Calculated properties

Crystal & Symmetry & Case & lab value & Method & Remark & Volume [Å³/atom] \\
\hline
NiAs-type magnesium selenide & - & - & - & vdW-DF-C09 & - & 20.7 \\
gold & - & uniaxially strained by -0.75% along [111] & unstrained Au (Fm-3m): volume 16.88 Å³/atom (293 K, diffraction) & r2SCAN & doubtful: the k-mesh, or the interpolation on it, may be too coarse & 17.5 \\
AlBNP & Pmm2, no. 25 & (010) in-plane biaxial strain of -1% & - & r2SCAN+D4 & - & 10.9 \\
RbCrF$_{6}$ & R$\bar{3}$, no. 148 & (0001) in-plane biaxial strain of -1.2% & - & HSE06 & - & 16.2 \\
Cs$_{2}$AuCl & Cmcm, no. 63 & - & - & PBEsol & - & 40.0 \\
Sc6YInO12 & R-3 & - & - & HSE06 & - & 12.4 \\
Cs$_{2}$SrMnI$_{2}$Br$_{4}$ & I4/mmm, no. 139 & - & - & MACE-MPA-0 (machine-learned potential) & - & 40.7 \\
sodium bisulfide & Cmcm, no. 63 & - & - & r2SCAN & - & 16.7 \\